Formula	Symmetry	System	Theory	Remark	Result	expt.
Si2CGe(11-20) surface	P3m1	3.4 Å slab	DFT (LDA)	-	IP 5.07 eV	-
In3AsSb2(11-20) surface	P3m1	4.5 Å slab	PET-OMAD-S (machine-learned potential)	-	surface energy σ 0.38 J/m2	-
PtIn2	Fm-3m	Zn dopant on an In site (ZnIn), 1/16 substitution	DFT (r2SCAN)	-	near-Fermi-level density of states (DOS, window half-width ≈ 0.4 eV) 0.395 states/eV per atom	-
VSi3C4	P3m1	-	DFT (LDA)	-	near-Fermi-level density of states (DOS, window half-width ≈ 0.4 eV) 0.280 states/eV per atom; spin polarization around the Fermi energy 1.81 %; maximum local spin moment 0.161 Bohr magnetons	-
In3GaP2As2	P-4m2	Ge dopant on a Ga site (GeGa), 1/4 substitution	DFT-PBE	-	substitution energy E_sub 1.01 eV	-
Hf2N2ClBr	R3m	-	PET-OMat-S+D3(BJ) (machine-learned potential)	without LO-TO splitting	highest Γ-point phonon frequency 619 1/cm	-
Sn2GeSi	P3m1	-	DFT (r2SCAN)	-	cell parameter a 4.278 angstrom; lattice parameter c 14.14 angstrom	-
Cu3Al4	C2/m	neutral B at an interstitial site (B_i), Al-rich environment, 35 atoms per supercell	DFT (r2SCAN)	doubtful: it includes the strain energy of another functional's geometry	formation enthalpy 0.62 eV	-
VMoN2	P-3m1	-	DFT-PBEsol	-	cell parameter a 2.782 angstrom; lattice parameter c 5.444 angstrom; calculated density 7.958 g/cm3; avg. NN distance rNN 2.080 angstrom; shortest nearest-neighbor distance 2.055 angstrom	-
coesite (SiO2)	-	Ga dopant on a Si site (GaSi) (site 2 of 2), 1/8 substitution	DFT-PBEsol	-	substitution energy E_sub 5.64 eV	-
HfVGe	-	(001) slab, ≈7-Å-thick layer with the outermost Ge substituted by Pb, indices in the ordered crystal's lattice basis	DFT-PBE	-	theoretical E_gap 0.00 eV	-
Be3La2As2P2	Amm2	-	DFT-PBEsol	doubtful: it includes the strain energy of another functional's geometry	Be3La2P4–Be3La2As4 mixing energy (P-6m2 endmembers as reference) -3.677 meV atom⁻¹	-
Ge2SSe	P2_1/m	ultrathin sheet, 1-layer	LAK	-	CBM depth below vacuum 3.05 eV	-
InGaAlN3	Cm	S dopant on a N site (SN) (next to 3 Ga and 3 In), 16.7% S doping, +1.5% biaxial strain in the (11-20) plane	DFT-PBE	-	cell parameter a 5.408 angstrom; lattice constant b 3.224 angstrom; lattice parameter c 7.723 angstrom; average bond length at the dopant site (6 nearest neighbors) 2.520 angstrom; ΔV_atom/V_atom 5.583 %	-
monoclinic ZrO2(100) surface	P2_1/c	5.1 Å slab	DFT-PBEsol	-	theoretical lowest direct band-gap energy E_dir 3.456 eV	bulk ZrO2 (monoclinic, P21/c): smallest direct gap = 5.3 eV (electron energy loss spectroscopy)
CaCo2As2	-	(101) slab, ≈11-Å-thick layer with the outermost As substituted by Sb, indices in the ordered crystal's lattice basis	DFT-PBE	doubtful: the cell isn't fully relaxed	magnetic moment per atom 0.20 μ_B/atom	-
wurtzite CdTe	-	As dopant on a Te site (AsTe), 1/18 substitution	PET-MAD-S 1.6 (machine-learned potential)	-	substitution energy E_sub 1.19 eV	-
Pt5TlSi	P4/mmm	Pb substituting for Tl, under +2.25% of biaxial strain in the (001) plane (on the ordered crystal's own axes), 1 in 4	revTPSS	doubtful	near-Fermi-level density of states (DOS, window half-width ≈ 0.4 eV) 0.394 states/eV per atom	-
B1 LiH	-	-	PET-MAD-S 1.6+D3(BJ) (machine-learned potential)	-	maximum phonon frequency at Γ (simulation cell) 1031 1/cm	-
GeSSe	P3m1	ultrathin sheet, 1-layer	HSE03	doubtful	IP 5.94 eV	-
Ga7Te10	R32	-	hybrid DFT (HSE06)	-	theoretical largest energy gap near the Fermi level 1.672 eV; theoretical HOMO-LUMO gap 1.672 eV	-
Rb3AgCr2O8	P-3m1	-	vdW-DF-cx	doubtful	electron effective mass 5.71 m_0	-
TiMoCo	Ima2	(010) surface, 11.7 Å film	DFT (r2SCAN)	-	near-Fermi-level density of states (DOS, window half-width ≈ 0.2 eV) 1.100 states/eV per atom	-
TaN	-	(10-10) slab, thickness of about 7 Å, with substitution of the outermost Ta by V	DFT (LDA)	-	avg. NN distance rNN 2.010 angstrom; thickness d from the bottommost to the topmost atom 5.133 angstrom; shortest interatomic distance between a substituted site and the remainder of the film 1.941 angstrom	-
HfSSe	P3m1	ultrathin sheet, 3 monolayers	DFT (LDA)	doubtful	IP 5.98 eV	-
Al2PSb	R3m	-	DFT-PBEsol	-	cell parameter a 4.106 angstrom; lattice parameter c 20.24 angstrom; calculated density 3.485 g/cm3; avg. NN distance rNN 2.450 angstrom; shortest nearest-neighbor distance 2.372 angstrom	-
GaAl3O6	R3	neutral Ga vacancy (VGa), 40 atoms per supercell, pure elements as reference	SevenNet-0 (machine-learned potential)	-	formation enthalpy 8.11 eV	-
hexagonal antiperovskite NaBa3N(11-20) surface	-	8.3 Å slab	PET-OMat-S (machine-learned potential)	-	surface energy σ 0.10 J/m2	-
WSSe	P3m1	As dopant on a Se site (AsSe) (site 2 of 4), 1/12 substitution	SevenNet-0+D3(BJ) (machine-learned potential)	-	substitution energy E_sub 0.88 eV	-
Ti2TaWN2	P4mm	neutral Ti vacancy (VTi) (site 1 of 2), 24 atoms per supercell, pure elements as reference	PET-OMAD-S (machine-learned potential)	-	formation enthalpy 2.68 eV	-
HfGeSi4N8	P1	-	DFT-PBE	doubtful: it includes the strain energy of another functional's geometry	GeSi2N4–HfSi2N4 mixing energy (Cc endmembers as reference) 60.39 meV atom⁻¹	-
FeB4	Pnnm	(010) surface, 5.3 Å film	WC	-	theoretical E_gap 0.00 eV	bulk FeB4 (Pnnm): band gap = 0 eV (a metal, no gap)